DFT results

compound & symmetry & system & theory & result & experiment \\
\hline
TlAsF$_{6}$ & R$\bar{3}$, #148 & - & HSE06 & calculated least direct gap 6.18 eV & - \\
InHfS$_{2}$ & R$\bar{3}$m, #166 & wavelength: 633, thickness: 10 & PBEsol, for the best-conducting or the mean polarisation & energy of the lowest plasmon for the best-conducting or the mean polarisation 1.71 eV & - \\
SrPdSi & P213 & - & r²SCAN, for the best-conducting or the mean polarisation & energy of the lowest plasmon for the best-conducting or the mean polarisation 12.19 eV & - \\
TlBF$_{4}$ & I4$_{1}$/amd, #141 & - & HSE06 & volume 16 Å³ per atom & TlBF4 (Pnma): volume = 16.17 Å³/atom (diffraction) \\